{"formula": "RuAl", "sg": "Amm2", "xc": "PBEsol", "volume [Å^3/atom]": 15.2, "experiment": "RuAl (Pm-3m): volume = 13.39 Å³/atom (diffraction)"}
{"formula": "MgLaCd2", "sg": "Fm-3m", "xc": "r2SCAN+SOC", "volume [Å^3/atom]": 25.5}
{"formula": "AlSb", "xc": "LAK", "volume [Å^3/atom]": 30.8, "experiment": "volume = 28.86 Å³/atom (diffraction)"}
{"formula": "cubic Laves phase TaCo2", "xc": "r2SCAN", "volume [Å^3/atom]": 12.8, "experiment": "volume = 12.59 Å³/atom (diffraction)"}
{"formula": "BaLaAgS3", "sg": "Cmcm", "xc": "PBEsol", "volume [Å^3/atom]": 25.1}
{"formula": "Na2SnO3", "sg": "C2/c", "xc": "SevenNet-l3i5 (machine-learned potential)", "volume [Å^3/atom]": 15.2}
{"formula": "HfPtAg", "sg": "I4mm", "xc": "PBEsol", "volume [Å^3/atom]": 17.3}
{"formula": "Bi2O2Te", "sg": "I4/mmm", "xc": "r2SCAN", "volume [Å^3/atom]": 20.4}
{"formula": "Ga2Se2S", "sg": "Cm", "case": "-4.5% biaxial strain in the (100) plane", "xc": "r2SCAN+D3(BJ)-ATM", "volume [Å^3/atom]": 21.5}
{"formula": "GeO2", "sg": "Pna21", "xc": "r2SCAN+rVV10", "volume [Å^3/atom]": 14.7, "experiment": "GeO2 (P42/mnm): volume = 9.21 Å³/atom (diffraction)"}
{"formula": "VPd", "sg": "Pmma", "case": "+0.75% uniaxial strain along [100]", "xc": "MACE-MPA-0 (machine-learned potential)", "volume [Å^3/atom]": 14.3}
{"formula": "Ba3LaO4", "sg": "C2/m", "case": "-3% biaxial strain in the (001) plane", "xc": "SevenNet-0 (machine-learned potential)", "volume [Å^3/atom]": 20.5}
{"formula": "CoNiW2P4", "sg": "P-3m1", "xc": "OFR2", "volume [Å^3/atom]": 13.2}
{"formula": "AgNaSn2F6", "sg": "R3", "xc": "PBEsol", "volume [Å^3/atom]": 15.2}
{"formula": "Ta2W4Mo", "sg": "R-3m", "case": "uniaxial strain ε = +0.8% along [0001]", "xc": "PET-MAD-S 1.6 (machine-learned potential)", "volume [Å^3/atom]": 16.5}
{"formula": "Sn2Si2Ge", "sg": "R3m", "case": "-2.4% uniaxial strain along [0001]", "xc": "PET-OMat-S (machine-learned potential)", "volume [Å^3/atom]": 26.7}
{"formula": "K2GeBr4", "sg": "C2/m", "case": "-1% (001) biaxial strain", "xc": "PET-MAD-S 1.6 (machine-learned potential)", "volume [Å^3/atom]": 31.4}
{"formula": "MoRhP", "sg": "P-62m", "xc": "PBEsol", "volume [Å^3/atom]": 13.4}
{"formula": "SnZr3STe7", "sg": "P3m1", "xc": "rVV10", "volume [Å^3/atom]": 31.1}
{"formula": "half-Heusler YNiBi", "case": "at 4 GPa", "xc": "PET-MAD-S 1.6 (machine-learned potential)", "volume [Å^3/atom]": 21.4}
{"formula": "InAl2GaAsBi3", "sg": "Pm", "case": "at 1 GPa", "xc": "PET-MAD-S 1.6 (machine-learned potential)", "volume [Å^3/atom]": 30.4}
{"formula": "NiAu2CuSn2", "sg": "Immm", "case": "at 8 GPa", "xc": "PET-OMat-S (machine-learned potential)", "volume [Å^3/atom]": 17.0}
{"formula": "Hf2TiS6", "sg": "R-3", "xc": "r2SCAN+D3(BJ)", "volume [Å^3/atom]": 21.3}
{"formula": "TiIrP", "sg": "P-62m", "xc": "LDA", "volume [Å^3/atom]": 13.5}
{"formula": "LaCuSi", "sg": "P63/mmc", "xc": "HSE06", "volume [Å^3/atom]": 21.6, "experiment": "volume = 21.41 Å³/atom (diffraction)"}
{"formula": "La6CuAuGa4", "sg": "I4/mmm", "xc": "PBEsol", "volume [Å^3/atom]": 25.2}
{"formula": "BaInGa3", "sg": "I-4m2", "xc": "rev-vdW-DF2", "volume [Å^3/atom]": 24.4}
{"formula": "ScNbO4", "sg": "C2/m", "xc": "PBEsol", "volume [Å^3/atom]": 13.6}
{"formula": "tetragonal KNbO3", "xc": "HSE06", "volume [Å^3/atom]": 13.0, "experiment": "volume = 12.98 Å³/atom (diffraction)"}
{"formula": "hexagonal close-packed Al", "xc": "AM05", "volume [Å^3/atom]": 16.0, "experiment": "Al (Fm-3m): volume = 16.60 Å³/atom (diffraction)"}
{"formula": "NaFeS3", "sg": "R-3", "case": "-1% (0001) biaxial strain", "xc": "PET-MAD-S 1.6 (machine-learned potential)", "remark": "doubtful: it relaxed to a cell whose proportions differ from the given one's by over 8%", "volume [Å^3/atom]": 18.7}
{"formula": "Sr3Ga2As4", "sg": "C2/c", "xc": "r2SCAN", "volume [Å^3/atom]": 27.1}